Simulation summary

* H₂Mn₃O₁₆P₄Pb₂ (space group P2₁/c, #14): DFT-r2SCAN net magnetic moment 0.0 μB/atom
* Al₃BePt (space group P3m1, #156): DFT-PBE net magnetic moment 0.0 μB/atom
* CoO₃Sr (space group I4/mmm, #139): r²SCAN+U net magnetic moment 0.6 μB/atom; vs measured: CoO3Sr (cubic perovskite, Pm-3m): saturation moment per atom 0.5 μB
* LaLuO₃ (space group Pnma, #62): r²SCANh net magnetic moment 0.0 μB/atom
* AlCdGaS₄ (space group I4̄, #82): HSEsol net magnetic moment 0.0 μB/atom
* L12 MnPt₃ (space group Pm3̄m, #221): DFT-PBE net magnetic moment 1.1 μB/atom; vs measured: saturation moment per atom 1.01 μB (Cu3Au type, 0 K, ordered state)
* AlCsO₂ (space group Fd3̄m, #227): DFT-HSE06 net magnetic moment 0.0 μB/atom
* CaMg₉O₁₀ (space group Pmmm, #47): DFT-PBEsol net magnetic moment 0.0 μB/atom
* K₂O₄S (space group P6₃mc, #186): DFT-HSE06 net magnetic moment 0.0 μB/atom
* AsNpTe (space group I4/mmm, #139): r²SCAN+rVV10 net magnetic moment 0.0 μB/atom
* FeFrO₆Pb₂ (space group Pm, #6): r²SCAN+U net magnetic moment 0.0 μB/atom
* AsAuCaPd₂ (space group P4/nmm, #129): DFT-r2SCAN net magnetic moment 0.0 μB/atom
* KGa2Bi3 (space group P-421m): DFT-r2SCAN net magnetic moment 0.0 μB/atom
* CsKNi2F6 (space group P4/mmm): DFT-r2SCAN net magnetic moment 0.0 μB/atom
* BaBr₄Pb (space group Pmc2₁, #26): r²SCAN+rVV10 net magnetic moment 0.0 μB/atom
* Mn₂MoN₃ (space group Cmcm, #63): DFT-PBE net magnetic moment 0.0 μB/atom
* Cl₈O₄W₃ (space group P2, #3): r²SCAN+rVV10 net magnetic moment 0.0 μB/atom
* ordered Cd₀.₇₅Zn₀.₂₅Se (space group I4̄2m, #121): r²SCAN+rVV10 net magnetic moment 0.0 μB/atom
* Cl₇Mo₂Tl (space group P1̄, #2): r²SCAN+rVV10 net magnetic moment 0.0 μB/atom
* CeOs5B3 (space group Pm): DFT-r2SCAN net magnetic moment 0.0 μB/atom
* CuLuMg₃S₅ (space group Cmcm, #63): DFT-r2SCAN net magnetic moment 0.0 μB/atom
* Y2NbBe4S (space group P3m1): DFT-r2SCAN net magnetic moment 0.1 μB/atom
* Ti2Ge3O10 (space group Cm): DFT-r2SCAN net magnetic moment 0.0 μB/atom
* AgInTe₂ chalcopyrite: HSEsol net magnetic moment 0.0 μB/atom
* Cl₆CsMoV (space group P3m1, #156): r²SCAN+U net magnetic moment 0.0 μB/atom
* NaCl-type LaP: DFT-PBE net magnetic moment 0.0 μB/atom
* GdRhTl₅ (space group P4/mmm, #123): DFT-r2SCAN net magnetic moment 0.0 μB/atom
* GdNSnYb₂ (space group P4/mmm, #123): DFT-r2SCAN net magnetic moment 0.0 μB/atom
* Al₂AsTe (space group P6₃/mmc, #194): DFT-r2SCAN net magnetic moment 0.0 μB/atom
* H₃NaPd (space group Pm3̄m, #221): DFT-r2SCAN net magnetic moment 0.0 μB/atom
* Fe₂O₈OsSc (space group Cmmm, #65): r²SCAN+U net magnetic moment 0.0 μB/atom
* EuInN (space group P4/nmm, #129): DFT-r2SCAN net magnetic moment 2.2 μB/atom